First-principles data

Calculations on Co3RuGa4 in Im-3m with DFT (PBEsol) yield a formation energy of -0.33 eV/atom.

With r2SCAN meta-GGA, we obtain for Na₂YScSeS₃ in R3m a formation energy of -2.03 eV/atom.

With r2SCAN meta-GGA, we obtain for Sc2Au5Al in P4/mmm a formation energy of -0.62 eV/atom.

With r2SCAN meta-GGA, we obtain for YSc₃Tc₈ in P3m1 a formation energy of -0.28 eV/atom.

With HSE06 hybrid DFT, we obtain for TiSn3O8 in Immm a formation energy of -2.03 eV/atom.

With r²SCAN+U, we obtain for nickel tellurite in R3̄ a formation energy of -1.21 eV/atom.

Calculations on CdZnSb₃As in P4₁ with r²SCANh yield a formation energy of -0.11 eV/atom.

With r2SCAN meta-GGA, we obtain for La₄SbO₄Cl in Cmmm a formation energy of -3.24 eV/atom.

Calculations on LiPdH₃ in Pm3̄m with r2SCAN meta-GGA yield a formation energy of -0.30 eV/atom.

With r2SCAN meta-GGA, we obtain for ThRuAsO in P4/nmm a formation energy of -2.10 eV/atom.

Calculations on ZrTiCN in R3m with r2SCAN meta-GGA yield a formation energy of -1.45 eV/atom.

With r²SCANh, we obtain for Bi₂FeGaO₆ in R3 a formation energy of -1.57 eV/atom.

With r2SCAN meta-GGA, we obtain for La6Al14Sn18Ge2Sb19 in P-3m1 a formation energy of -0.37 eV/atom.

With r2SCAN meta-GGA, we obtain for Sc3TeSe in P63mc a formation energy of -1.20 eV/atom.

With r2SCAN meta-GGA, we obtain for Li₄TaH₉ in R3 a formation energy of -0.35 eV/atom.

With HSE06 hybrid DFT, we obtain for KN₃H in P1 a formation energy of -0.14 eV/atom.

Calculations on BaCuAuO4 in C2/m with r2SCAN meta-GGA yield a formation energy of -1.27 eV/atom.

With r2SCAN meta-GGA, we obtain for LiCaCuGeS4 in Pc a formation energy of -1.11 eV/atom.

Calculations on Tb4MgAs4Te in I-4 with r2SCAN meta-GGA yield a formation energy of -1.62 eV/atom.

Calculations on LaGdTi₂O₇ in P2₁ with r²SCAN+U yield a formation energy of -3.64 eV/atom.

Calculations on MgMnTeO₆ in P4₂nm with HSE06 hybrid DFT yield a formation energy of -1.61 eV/atom.

With r2SCAN meta-GGA, we obtain for LiYSnBi in P4/nmm a formation energy of -0.68 eV/atom.

With r2SCAN meta-GGA, we obtain for Ba3InP3 in Cmce a formation energy of -1.13 eV/atom.

With r2SCAN meta-GGA, we obtain for CeCuS₂ in P2₁/c a formation energy of -1.64 eV/atom.

With HSE06 hybrid DFT, we obtain for K2BC3F in Pmm2 a formation energy of -0.82 eV/atom.

As measured, BaSiO3 (P212121) has a formation enthalpy of -1620.5 kJ/mol (298 K). With r²SCAN0, we obtain for high-temperature barium metasilicate a formation energy of -3.29 eV/atom.

Experimentally, MgPt (P213) has a formation enthalpy of -157 kJ/mol (give or take 0.022, at 298 K, by solution calorimetry). Calculations on MgPt in P4/mmm with DFT (PBEsol) yield a formation energy of -0.82 eV/atom.

Calculations on CsPt₂S₃ in R3̄m with optB86b-vdW yield a formation energy of -0.74 eV/atom.

With r²SCAN+U, we obtain for CrTaO4 in P2/m a formation energy of -2.75 eV/atom.

In experiments on SiO2 (amorphous, vitreous), the formation enthalpy is -903.49 kJ/mol (298 K). With r2SCAN meta-GGA, we obtain for moganite (silicon dioxide) a formation energy of -3.02 eV/atom.

Calculations on Ti₂NbSi in Cmcm with r2SCAN meta-GGA yield a formation energy of -0.51 eV/atom.

With r²SCAN+rVV10, we obtain for nasonite (Ca₄Pb₆Si₆O₂₁Cl₂) a formation energy of -2.66 eV/atom.